Calculated properties

## L12 ScPt3 (space group Pm-3m)
DFT-PBEsol results
calculated band gap: 0.00 eV

## ordered ZnSiSb0.5As1.5 (space group C2)
r2SCANh results
calculated band gap: 1.49 eV

## Ca3PbS4 (space group Pmmm)
hybrid DFT (HSE06) results
calculated band gap: 2.58 eV

## MgSi2O5 (space group P-1)
hybrid DFT (HSE06) results
calculated band gap: 6.92 eV

## Cs2CO3 (space group P21/c)
r2SCAN+rVV10 results
calculated band gap: 4.05 eV

## Pb3ZnNb2O9 (space group Cm)
DD-r2SCANH with spin-orbit coupling results
calculated band gap: 3.86 eV

## ordered KMg0.5Zn0.5F3 (space group P4/mmm)
DD-r2SCANH with spin-orbit coupling results
calculated band gap: 11.61 eV

## CsCl-type GdAu
DFT (r2SCAN) results
calculated band gap: 0.00 eV

## ordered InAs0.75P0.25 (space group P-43m)
HSE06 with spin-orbit coupling results
calculated band gap: 0.55 eV

## Ag2CuTaTe4 (space group P-42m)
DFT (r2SCAN) results
calculated band gap: 1.36 eV

## Sr20Au7SbO32 (space group I-42m)
r2SCANh results
calculated band gap: 0.98 eV

## spinel MnGa2O4
hybrid DFT (HSE06) results
calculated band gap: 3.22 eV

## LuAsO4 (space group I41/a)
hybrid DFT (HSE06) results
calculated band gap: 5.87 eV

## In6WO12 (space group R-3)
DD-RSH-CAM with spin-orbit coupling results
calculated band gap: 4.57 eV

## Zr4CoCu (space group P4/mcc)
DFT (LDA) results
calculated band gap: 0.00 eV

## Al7BN8 (space group Cm)
hybrid DFT (HSE06) results
calculated band gap: 5.09 eV

## SrAl2O4 (space group P21)
DD-RSH-CAM with spin-orbit coupling results
calculated band gap: 8.36 eV
expt.: optical gap = 6.5 eV (onset of fundamental absorption in VUV spectra)

## Ag16Mg8Ga7SbF56 (space group C2/m)
hybrid DFT (HSE06) results
calculated band gap: 3.51 eV

## Mg3In2S6 (space group R3)
hybrid DFT (HSE06) results
calculated band gap: 2.69 eV

## SrPtGe2 (space group Immm)
DFT (r2SCAN) results
calculated band gap: 0.00 eV

## SrZr(BO3)2 (space group R-3)
an optimally tuned hybrid with spin-orbit coupling results
calculated band gap: 7.97 eV

## Sc7In8AlSe16 (space group C2/m)
HSEsol results
calculated band gap: 0.22 eV

## Sc12Ni5Pb (space group Immm)
DFT (r2SCAN) results
calculated band gap: 0.00 eV

## ordered InTe0.5Se0.5 (space group P-6m2)
HSE06+D3 results
calculated band gap: 0.71 eV

## Ca7ZnHf12O32 (space group Cm)
hybrid DFT (HSE06) results
calculated band gap: 5.61 eV

## Y2Ge2O7 (space group P41212)
hybrid DFT (HSE06) results
calculated band gap: 5.77 eV

## Sr4Hf3SnO12 (space group P-1)
hybrid DFT (HSE06) results
calculated band gap: 5.93 eV

## Sc2Cd3Si (space group Pmc21)
DFT (r2SCAN) results
calculated band gap: 0.00 eV

## orthorhombic NaTaO3 (space group Pnma)
hybrid DFT (HSE06) results
calculated band gap: 4.23 eV
expt.: band gap = 4.0 eV (perovskite, powder, solid-state synthesis at 850 °C)

## ordered MgTe0.25Se0.5S0.25 (space group P-4m2)
hybrid DFT (HSE06) results
calculated band gap: 2.83 eV

## Sb2SiTe4 (space group R-3m)
hybrid DFT (HSE06) results
calculated band gap: 0.40 eV

## SnTa2O6 (space group Pnma)
an optimally tuned hybrid with spin-orbit coupling results
calculated band gap: 3.89 eV